DFT results

1. hexagonal WTiS₂Te₂ [P-6m2]: HSEsol computed band gap 0.00 eV
2. beta-LiPb [Pm-3m]: PET-MAD-S 1.6 (machine-learned potential) volume 22.3 Å³ per atom [experimental value: volume 21.84 Å³/atom (diffraction)]
3. orthorhombic In₃P₂As [Imm2]: PBEsol (remark: doubtful: the gap is so narrow that the bands may be inverted) mean electron mass 0.02 electron masses
4. Au2BrCl [I41md]: PBE+D3(BJ) lowest optical phonon at the zone centre (negative if imaginary) 28.75 cm⁻¹, mean electronic relative permittivity 5.627, long-wavelength refractive index (mean over directions) 2.372
5. orthorhombic STO (SrTiO₃) [Imma], ε_biax = -2.4% in the (001) plane, all other strains zero: PBE (remark: doubtful) hole mass (harmonic mean over directions) 1.486 m_e
6. trigonal Mg₂ZnO₃ [P-3m1]: GLLB-SC mean electron mass 0.39 electron masses
7. tetragonal PbFeO₂ [P4/mmm]: LDA energy of formation -0.65 eV per atom
8. monoclinic GeZn₂O₃ [C2]: MACE-MPA-0 (machine-learned potential) energy of formation -1.37 eV per atom
9. monoclinic Cs₂Mn₆O₁₃ [C2/m]: PBE+U net moment 0.86 μB per atom
10. ordered In₀.₇₅Ga₀.₂₅Se₀.₇₅S₀.₂₅, 2D slab, ε_biax = -1.2% in plane: PBE (remark: doubtful) electron affinity 3.96 eV
11. CuPt-type GaAs₀.₅Sb₀.₅, (0001) plane strained biaxially by -0.75%: r2SCAN strain normal to the (0001) plane 0.343 %
12. B3 zinc(II) oxide: GW (G0W0@PBE) computed smallest direct gap 1.498 eV [experimental value: band gap 3.27 eV (zinc blende)]
13. orthorhombic AuCuNiSn [Pmn2₁], ε = +1% along [001], all other strain components zero: PBE mean distance to the nearest neighbour 2.704 Å, shortest distance from Au to its first shell of neighbours 2.717 Å, longest distance from Au to its first shell of neighbours 2.996 Å
14. orthorhombic Sc₃RuC₄ [Immm], ε_biax = -3% in the (001) plane, all other strains zero: PBEsol density of states within about 0.2 eV of the Fermi level 0.333 states/eV per atom, mean in-plane stress, positive in tension -16.99 GPa
15. CaF2-type cobalt disilicide, +1.5% strain applied along the [110] axis: MACE-MPA-0 (machine-learned potential) lowest optical phonon at the zone centre (negative if imaginary) 301.6 cm⁻¹
16. CoGe2 [Cmce]: PBEsol volume 14.1 Å³ per atom
17. orthorhombic LiNiPtO₄ [Pmc2₁]: r2SCAN largest spin moment on one atom 1.450 μB
18. monoclinic ordered Ge₀.₂Si₀.₈ [C2]: PBE computed band gap 0.69 eV [experimental value: Ge0.2Si0.8 (alloy, amorphous): optical gap 1.62 eV (film, hydrogenated (a-Si1-xGex:H), glow discharge)]
19. orthorhombic ZrTaTi₂Si₄ [Pmmm], (100) plane strained biaxially by -3.6%: LDA volume 14.5 Å³ per atom
20. tetragonal yttrium tantalate (YTaO₄) [P-4m2]: PBEsol (remark: doubtful) hole mass (harmonic mean over directions) 1.363 m_e
21. GeSiO4 [Cmmm]: BLYP lowest optical phonon at the zone centre (negative if imaginary) 156.3 cm⁻¹
22. cubic Ta₂MoOs [Fm-3m], ε_biax = +3% in the (001) plane, all other strains zero: PBEsol computed band gap 0.00 eV
23. orthorhombic In₃AlNSb₃ [Pmm2], ε_biax = +1% in the (001) plane, all other strains zero: PET-OMat-S (machine-learned potential) energy relative to the unstrained cell 1.935 meV/atom, mean in-plane stress, positive in tension 1.045 GPa
24. LiC [Immm], +1.5% uniaxial strain along [001]: PBE lattice constant a 3.620 Å, lattice constant b 4.840 Å, lattice constant c 5.466 Å, density 1.314 g/cm³, mean distance to the nearest neighbour 1.736 Å, shortest distance from Li to its first shell of neighbours 2.213 Å [experimental value: LiC (Immm): a = 3.656, b = 4.834, c = 5.442 Å (single crystal, powder X-ray diffraction, on the paper's own axes); unstrained LiC (orthorhombic, Immm): density 1.3 g/cm³]
25. trigonal YGe₂SbTe₅ [P3m1], P3m1 ordering, 10% unlike pairs: PBEsol (remark: doubtful: it includes the strain energy of another functional's geometry) energy relative to the P3m1 order with 20% unlike pairs 62.21 meV/atom
26. rutile GeO2 [P42/mnm], +1% biaxial strain in the (001) plane: PET-OMat-S (machine-learned potential) volume 9.9 Å³ per atom [experimental value: unstrained GeO2 (P42/mnm): volume 9.22 Å³/atom (diffraction)]
27. La3InC [Pm-3m]: PBE energy of formation -0.35 eV per atom
28. trigonal titanium(IV) sulfide (TiS₂) [P-3m1], (0001) plane strained biaxially by +2%: GFN1-xTB (tight binding) (remark: doubtful: it relaxed to a cell whose proportions differ from the given one's by over 8%; without LO-TO splitting) top optical phonon 305 cm⁻¹
29. Nb2CN [R-3m], +2.4% biaxial strain in the (0001) plane: PBE density of states within about 0.2 eV of the Fermi level 0.445 states/eV per atom
30. Cs2AgBiI6 [P4/mmm]: r2SCAN lattice constant a 6.076 Å, lattice constant c 12.40 Å, density 4.875 g/cm³, mean distance to the nearest neighbour 3.235 Å
31. monoclinic LN (LiNbO₃) [C2/m]: PBEsol energy relative to the R-3 structure 23.74 meV/atom
32. hexagonal CoAg [P-6m2]: EAM (force field) lowest optical phonon at the zone centre (negative if imaginary) 107.3 cm⁻¹